Simulation summary

LDA (VWN) gives cuprite (dicopper oxide) a calculated band gap of 0.59 eV. When it is measured, the band gap is 2.1 eV (cuprite).
DFT (PBE) gives HfNbSiO₆ (Imm2) (lattice parameters set to HfNbTiO₆ values) a calculated band gap of 0.00 eV.
HSE06 hybrid DFT predicts that B₄N₃P (Amm2) has a calculated band gap of 1.32 eV.
DFT (PBEsol) predicts that InGa3O6 (Cm) (+1% biaxial strain in the (010) plane) has a calculated band gap of 1.61 eV. Experimentally, (In0.25Ga0.75)2O3 (alloy) has a band gap of 4.55 eV (PLD film).
GW (G₀W₀@PBEsol) predicts that AlIn₃P₄ (P4̄3m) (+2% [110] uniaxial strain) has a calculated band gap of 1.68 eV. In experiments on AlIn3P4 (alloy, P63mc), the band gap is 2.05 eV (nanostructure, 300 K, cathodoluminescence).
DFT (PBE) gives B₂AlAsSb₂ (P3m1) a calculated band gap of 0.63 eV.
vdW-DF-cx gives Sc₂SeTe₂ (R3̄m) (remark: doubtful: the gap is so narrow that the bands may be crossed or inverted) a calculated band gap of 0.12 eV.
DFT (PBE) gives FeInGaO₄ (R3m) (remark: not the ground state) a calculated band gap of 0.00 eV.